First-principles data

Experiment gives Ca3GeO (Pm-3m) a volume of 21.14 Å³/atom (diffraction).
Q: What does hybrid DFT (HSE06) give for Ca3GeO in No. 74?
A: The average volume per atom is 21.0 Å³/atom.

Q: What does DFT (r2SCAN) give for Ru2Si3 in No. 139 (with the lattice vectors of Ru2Al3) (remark: doubtful: a missing or small moment may come from starting with too little spin, or none)?
A: The lowest Γ-point phonon frequency excluding acoustic modes (imaginary reported as negative) is 35.16 cm⁻¹.

Q: What does PBEsol0+SOC give for Be2Hg2Zn3Te7 in No. 160?
A: The theoretical energy band gap is 1.76 eV.

Measurements on Bi2O2Se (I4/mmm) find a thermal conductivity of 1 W/(m K) (polycrystal, 295 K, measured total), a thermal conductivity of 1.74 W/(m K) (single crystal, in the basal plane, 300 K, frequency-domain thermoreflectance) and a thermal conductivity of 0.92 W/(m K) (single crystal, along c, 300 K, frequency-domain thermoreflectance).
Q: What does DFT-PBEsol give for Bi2O2Se in No. 139 (remark: doubtful)?
A: The average lattice thermal conductivity at 300 K is 2.684 W/m-K, the lattice thermal conductivity perpendicular to the c axis at 300 K is 3.340 W/m-K, the c-axis lattice thermal conductivity at 300 K is 1.373 W/m-K and the lattice thermal conductivity (κxx + κyy + κzz)/3 at 300 K with one isotope per element is 2.705 W/m-K.